Task: estimate the r2SCAN+rVV10 result for the (001) UB$_{12}$ surface (Fm-3m) (t$_{film}$ = 3.7 Å).
Answer: workfunction 5.07 eV
Experiment gives UB12 (Fm-3m) a work function of 2.89 eV (thermionic emission).

Q: What does DFT-LDA give for hexagonal diamond (C)?
A: The mean atomic volume is 5.6 A^3/atom.
Experiment gives C (P63/mmc) a volume of 5.66 Å³/atom (diffraction).

Q: What does GGA-PBEsol give for Cu$_2$NiIr (P4mm)?
A: The θ$_D$ from elastic constants is 382.8 K.

Q: What does r2SCAN-L give for ZrNbW2N4 (P-6m2)?
A: The density of electronic states g(E) within roughly 0.4 eV on either side of the Fermi level is 0.272 states/eV per atom.

Q: What does r2SCAN meta-GGA give for InAlCu$_8$La$_2$ (Immm)?
A: The average distance from Al to its 8 nearest neighbors is 2.600 Å.

Task: estimate the HSE12s result for neutral V$_{\mathrm{Ti}}$ (3-fold site) in Ti$_7$As$_2$S$_2$ (Imm2) (supercell of 33 atoms).
Answer: density of electronic states g(E) within roughly 0.4 eV on either side of the Fermi level 0.533 states/eV per atom

Task: estimate the PBEsol+SOC result for the (100) FeScSi surface (I4/mmm) (t$_{film}$ = 3.8 Å).
Answer: workfunction 3.59 eV

Task: estimate the mTASK result for neutral Al$_{\mathrm{Hf}}$ in Al$_3$IrHf$_2$ (R-3m) (supercell of 24 atoms).
Answer: density of electronic states g(E) within roughly 0.4 eV on either side of the Fermi level 0.485 states/eV per atom